Q: What does MACE-MPA-0 (machine-learned potential) give for CuPtTi2 (P4mm)?
A: The elastic constant C44 is 92.33 GPa and the Poisson's ratio (Hill average) is 0.321.

Task: estimate the DFT-PBE result for PdPt3 (Pm-3m) (+2.4% shear strain between [110] and [001]) (remark: doubtful).
Answer: mean Fermi velocity 2.773 10⁵ m/s

Task: estimate the PBE+D3(BJ) result for ordered In0.2Ga0.4Al0.4As (I-4m2).
Answer: calculated smallest direct gap 0.634 eV

Q: What does DFT-PBEsol give for Ba2PbSnO6 (P4/mmm) (-2.25% biaxial strain in the (001) plane)?
A: The lattice constant a is 5.825 Å, the lattice constant c is 4.270 Å, the density is 7.985 g/cm³, the mean distance to the nearest neighbour is 2.226 Å, the shortest distance from Sn to its first shell of neighbours is 2.012 Å and the longest distance from Sn to its first shell of neighbours is 2.135 Å.

Q: What does EAM (force field) give for CuCoTi2 (P4/mmm) (+2.25% [100]/[001] shear strain)?
A: The energy relative to the unstrained cell is 2.012 meV/atom and the shear stress is 1.979 GPa.

Q: What does DFT (LDA) give for BiCl3 (C2/m) (on the lattice of BiBr3)?
A: The calculated band gap is 2.95 eV.

Q: What does MACE-MPA-0 (machine-learned potential) give for NiPtCoFe (Pmmm)?
A: The volume is 12.6 Å³/atom.

Q: What does HSE06@PBE give for ordered Zn0.5Cd0.5In2Se4 (C2) (+1% axial strain in the [001] direction)?
A: The calculated smallest direct gap is 1.751 eV.

Task: estimate the MACE-MPA-0 (machine-learned potential) result for ordered Pt2Ge0.75Si0.25 (Pmm2) (remark: doubtful: it relaxed to a cell whose proportions differ from the given one's by over 8%).
Answer: volume 15.5 Å³/atom

Q: What does DFT-r2SCAN give for NbHfO4 (P-4m2)?
A: The density of states within about 0.2 eV of the Fermi level is 0.663 states/eV per atom.

Q: What does GW (G₀W₀@PBEsol) give for anatase TiO2 (I41/amd)?
A: The calculated band gap is 3.68 eV.
In experiments on it, the band gap is 3.2 eV (anatase).

Task: estimate the PET-OMAD-S (machine-learned potential) result for ordered Ge0.25Si0.75O2 (Cmmm).
Answer: volume 8.2 Å³/atom

Task: estimate the SevenNet-l3i5 (machine-learned potential) result for cubic SnSrO3 (under an applied pressure of 12 GPa).
Answer: volume 12.9 Å³/atom
Experimentally, SnSrO3 (Pnma) at ambient pressure has a volume of 13.07 Å³/atom (diffraction).

Q: What does PBE+D3(BJ) give for PtTaAs2Cl2 (Pm)?
A: The formation energy is -0.45 eV/atom.

Q: What does DFT-PBEsol give for an ultrathin sheet of ordered AlTe0.25Se0.5S0.25 (+4% in-plane uniaxial strain perpendicular to the shortest lattice vector, other dimensions fixed)?
A: The calculated smallest direct gap is 1.634 eV.

Q: What does DFT-r2SCAN give for Sn2Cu3Ni3 (Pm) (-1% axial strain in the [100] direction)?
A: The density of states within about 0.2 eV of the Fermi level is 0.449 states/eV per atom, the energy relative to the unstrained cell is 0.378 meV/atom and the uniaxial stress, positive in tension is -0.988 GPa.